A 2D form of Al2BN3 (in-plane ε_xx = ε_yy = +2%) was studied in HSE06@PBE, where its calculated E_g equals 4.25 eV.

Within WC, Cu5NiSn2 (Amm2) is found to have a calculated E_g of 0.00 eV.

Within r2SCAN, trigonal Ni5Co6Rh (P3m1, trigonal) is found to have a calculated E_g of 0.00 eV.

Sn3SiO8 (Pmmm) (on the lattice of Sn3GeO8) was studied in HSE06@PBE, where its calculated E_g equals 2.53 eV.

Within PBE0@PBE, trigonal Ga2AlIn3N6 (P31m, trigonal) (uniaxially strained by +1.5% along [0001]) is found to have a calculated E_g of 2.15 eV.

Within GW (G₀W₀@PBE), trigonal ZnCdMg2O4 (P3m1, trigonal) (+3.6% biaxial strain parallel to (11-20)) is found to have a calculated E_g of 1.49 eV.

orthorhombic ordered Ge0.125Si0.875 (Amm2, orthorhombic) (+0.5% biaxial strain parallel to (100)) was studied in rSCAN, where its calculated E_g equals 0.66 eV.

In the lab, LiCl (Fm-3m) shows a band gap of 9.4 eV (NaCl structure). Within r2SCAN, rock-salt LiCl (Fm-3m) is found to have a calculated E_g of 7.29 eV.

In the lab, MgSnO3 (phase not stated) shows an optical gap of 3.38 eV (film, direct allowed, spray-deposited from 1:1 Mg:Sn solution, annealed at 500 C, Tauc plot). LiNbO3-type magnesium metastannate (5 GPa) was studied in HSE06@PBE, where its calculated E_g equals 4.34 eV.

monoclinic GaIn5AsP2Sb3 (Pm, monoclinic) ([010], [001] shear strain component = +1.8%) was studied in PBEsol+D3(BJ), where its calculated E_g equals 0.00 eV.

Within LDA (VWN), hexagonal ordered Si0.5Sn0.5 (P63mc, hexagonal) (remark: doubtful: the gap is so narrow that the bands may be crossed or inverted) is found to have a calculated E_g of 0.07 eV.

As measured, unstrained KTa0.5Nb0.5O3 (alloy) has a band gap of 3.6 eV. Within HSE06@PBE, K2TaNbO6 (P4/mmm) (+1.5% shear strain between [110] and [001]) is found to have a calculated E_g of 3.49 eV.

In2GaAlP2As2 (Pm) (+2.4% biaxial strain in the (010) plane) was studied in PBE (remark: doubtful: the gap is so narrow that the bands may be crossed or inverted), where its calculated E_g equals 0.09 eV.

Within LDA, trigonal GaLiSSe (P3m1, trigonal) is found to have a calculated E_g of 0.00 eV.

hexagonal titanium monoselenide (P63/mmc, hexagonal) (with the lattice vectors of TiTe) was studied in PBE, where its calculated E_g equals 0.00 eV.

Zn2Ga2S5 (P-3m1) was studied in PBE+D3 (remark: doubtful: so small a gap may close between the k-points), where its calculated E_g equals 0.03 eV.

rhombohedral Al2GaInO6 (R3, rhombohedral) (+1.6% equibiaxial strain in (0001), other strain components zero) was studied in LDA, where its calculated E_g equals 2.45 eV.

Pb3HfZr2O9 (P3m1) (+3% biaxial strain in the (0001) plane, other dimensions held) was studied in PBEsol, where its calculated E_g equals 3.00 eV.

When Cu3Au (Pm-3m) is measured, the band gap is 0 eV (a metal, no gap). L12 Cu3Au (Pm-3m) was studied in WC, where its calculated E_g equals 0.00 eV.

trigonal LuYO3 (P3m1, trigonal) (-1% biaxial strain parallel to (0001)) was studied in PBE0@PBE, where its calculated E_g equals 6.66 eV.

Within rev-vdW-DF2, trigonal PbGe2SnTe5 (P3m1, trigonal) (ordering with P3m1 symmetry, 20% of pairs unlike) is found to have a calculated E_g of 0.00 eV.

Cr4AlSnC2 (P-6m2) was studied in PBEsol, where its calculated E_g equals 0.00 eV.

monoclinic VTaO5 (Pm, monoclinic) (4.5 GPa) was studied in r2SCAN+rVV10, where its calculated E_g equals 1.25 eV.

rhombohedral TiZnI6 (R-3, rhombohedral) was studied in LDA, where its calculated E_g equals 0.30 eV.

Measurements on unstrained TiZrO4 (alloy, Pbcn) find a band gap of 3.65 eV (diffuse reflectance at room temperature). TiZrO4 (Cmmm) (on the lattice of TiGeO4) was studied in LDA, where its calculated E_g equals 2.25 eV.

As measured, Cd0.5Zn0.5Se (alloy, F-43m) has a band gap of 2.1 eV (experimental value quoted from Adachi's 2009 compilation). Within r2SCAN+rVV10, rhombohedral ordered Cd0.5Zn0.5Se (R3m, rhombohedral) is found to have a calculated E_g of 1.17 eV.

PbGa2O4 (Cc) was studied in PBE0@PBE, where its calculated E_g equals 5.48 eV.

Within HSE06@PBE, a sheet of CdI2 is found to have a calculated E_g of 3.35 eV.

As measured, ScN (Fm-3m) has a band gap of 0.9 eV. rock-salt ScN (Fm-3m) was studied in PBE0, where its calculated E_g equals 1.57 eV.

Within PBEsol, HfTiB2 (Pmc21) is found to have a calculated E_g of 0.00 eV.

When unstrained SiC (4H, P63mc) is measured, the band gap is 3.2 eV (298 K). 4H-silicon carbide (+2.25% equibiaxial strain in (0001), other strain components zero) was studied in GW (G₀W₀@PBEsol), where its calculated E_g equals 3.03 eV.

Within GW (G₀W₀@PBE), trigonal ScBN2 (P3m1, trigonal) is found to have a calculated E_g of 2.91 eV.